* Co2Mn3Pt5 (P2/m): DFT (PBE) volume 14 Å³/atom
* C11b HfPd2: DFT (r2SCAN) volume 17 Å³/atom
* AgCuI2 (R-3m): PET-OMat-S (machine-learned potential) volume 26 Å³/atom
* In3P2Sb (I-4m2): DFT-LDA volume 28 Å³/atom
* wurtzite CGe (P6_3mc), at 1.5 GPa: DFT (PBEsol) volume 12 Å³/atom
* TbLa2Mn3Ge7 (Amm2): DFT (PBE) volume 20 Å³/atom
* Cu3Au-type InPt3: DFT (PBE) volume 17 Å³/atom; vs experiment: volume = 15.86 Å³/atom (diffraction)
* FeB-type HfSi, +2% uniaxial strain along [100]: DFT (PBEsol) volume 17 Å³/atom; vs experiment: unstrained HfSi (Pnma): volume = 16.97 Å³/atom (diffraction)
* B1 CV: DFT (PBE) volume 9 Å³/atom; vs experiment: volume = 9.14 Å³/atom (diffraction)
* Ag2FeMnO3 (P2_12_12_1): PBE+U volume 16 Å³/atom
* Hg5S2Se2Te (Imm2), Imm2 order with 29% unlike pairs: Stillinger-Weber (force field) volume 28 Å³/atom
* N2SiZn (P3m1), at 5 GPa: PET-OMat-S (machine-learned potential) volume 10 Å³/atom